{"compound": "BeCdSi2P4", "space_group": "I-4", "system": "at 8 GPa", "method": "GGA-PBE", "static εr": 12.0}
{"compound": "AlF3", "space_group": "Pm-3m", "system": "started as R32", "method": "GGA-PBE", "static εr": 4.9, "experiment": "AlF3 (R-3c): static permittivity = 6"}
{"compound": "HfSi7C8", "space_group": "Pm", "method": "r²SCAN", "static εr": 11.6}
{"compound": "ordered AlP₀.₅As₀.₅", "space_group": "P3m1", "method": "r²SCAN", "static εr": 9.9}
{"compound": "vacancy-ordered double perovskite Cs₂TeCl₆", "system": "+2% biaxial (001) strain at constant perpendicular cell length", "method": "r²SCAN", "static εr": 7.1}
{"compound": "3C-AlN", "method": "r²SCAN", "static εr": 8.0, "experiment": "AlN (F-43m): static permittivity = 8.07 (film, from the ellipsometric dielectric function)"}
{"compound": "AlNO4", "space_group": "I-4", "method": "GGA-PBEsol", "static εr": 5.2}
{"compound": "Mg2Zn2SSe3", "space_group": "P3m1", "method": "GGA-PBEsol", "static εr": 8.5}
{"compound": "ordered Mg₀.₅Zn₀.₅O", "space_group": "Pmn2₁", "system": "pressure: 10 GPa", "method": "GGA-PBEsol", "static εr": 6.8}
{"compound": "GaAl5As6", "space_group": "Pmm2", "method": "GGA-PBEsol", "static εr": 12.2}
{"compound": "ordered Sn₀.₅Si₀.₅O₂", "space_group": "Cmmm", "system": "(001) plane strained biaxially by -0.5%", "method": "GGA-PBEsol", "static εr": 12.8}
{"compound": "La₂PbZrO₆", "space_group": "R3̄", "method": "GGA-PBEsol", "static εr": 41.3}
{"compound": "Sc₂O₂S", "space_group": "P6₃/mmc", "system": "+1.5% uniaxial deformation along [11̄00]", "method": "GGA-PBEsol", "static εr": 17.1}
{"compound": "CuZn₂GaS₄", "space_group": "I4̄2m", "system": "+0.75% uniaxial deformation along [001]", "method": "GGA-PBEsol", "static εr": 9.9}
{"compound": "trigonal SbI₃", "system": "(0001) plane strained biaxially by +1%", "method": "PBE+D3(BJ)", "static εr": 16.4, "experiment": "unstrained SbI3 (R-3): static permittivity = 9.1 (at 375 MHz)"}
{"compound": "ZrGeO₄", "space_group": "I4̄m2", "system": "+4.5% biaxial (110) strain at constant perpendicular cell length", "method": "DFT-LDA", "static εr": 16.5}
{"compound": "ordered In₀.₅Al₀.₅N", "space_group": "P3m1", "method": "GGA-PBEsol", "remark": "doubtful", "static εr": 10.9}
{"compound": "Mg₂CdZn₃O₆", "space_group": "Cm", "system": "-2.25% uniaxial deformation along [001]", "method": "GGA-PBEsol", "remark": "doubtful", "static εr": 8.9}
{"compound": "Cu₂GaInO₄", "space_group": "P3̄m1", "method": "GGA-PBEsol", "remark": "doubtful", "static εr": 10.1}
{"compound": "Si2N2O", "space_group": "Cmc21", "system": "-1% uniaxial strain along [001]", "method": "GGA-PBE", "static εr": 6.2, "experiment": "unstrained Si2N2O (Cmc21): static permittivity = 6.17 (dielectric measurement at 1 MHz)"}
{"compound": "alpha-V₂O₅", "space_group": "Pmmn", "method": "PBE+U+D3(BJ)-ATM", "static εr": 15.3, "experiment": "static permittivity = 13.84"}
{"compound": "MgZnSe2", "space_group": "P-4m2", "method": "GGA-PBEsol", "static εr": 8.7}
{"compound": "antifluorite Li₂Te", "method": "GGA-PBEsol", "static εr": 8.3}
{"compound": "Cs₂AgInCl₆ double perovskite", "space_group": "Fm3̄m", "system": "pressure: 1.5 GPa", "method": "GGA-PBE", "remark": "doubtful", "static εr": 9.4}
{"compound": "ordered Ga₀.₅Al₀.₅N", "space_group": "P3m1", "system": "(0001) plane strained biaxially by +1%", "method": "GGA-PBEsol", "static εr": 9.6}
{"compound": "SnO", "space_group": "Pmn2₁", "system": "+0.75% shear, axes [001] and [100]", "method": "PBE+D3(BJ)", "static εr": 15.1, "experiment": "unstrained SnO (tP4, P4/nmm): static permittivity = 9.72"}
{"compound": "NaMgF₃", "space_group": "Pnma", "system": "+2.25% biaxial (001) strain at constant perpendicular cell length", "method": "r²SCAN", "static εr": 7.8}
{"compound": "anatase HfO₂", "method": "GGA-PBEsol", "static εr": 12.8, "experiment": "HfO2 (phase not stated): static permittivity = 25 (gate dielectric)"}
{"compound": "tetragonal YOCl", "space_group": "P4/nmm", "system": "+1.12% shear strain between [001] and [100]", "method": "r²SCAN", "static εr": 16.2}
{"compound": "CaI₂", "space_group": "Pnnm", "system": "+1.6% [010] uniaxial strain, lateral dimensions fixed", "method": "r²SCAN", "static εr": 7.3}
{"compound": "Lu₂GaAlO₆", "space_group": "R3", "method": "GGA-PBEsol", "static εr": 14.8}
{"compound": "rock-salt BaS", "system": "(001) plane strained biaxially by +1.5%", "method": "GGA-PBE", "static εr": 16.4, "experiment": "unstrained BaS (Fm-3m): static permittivity = 11.3"}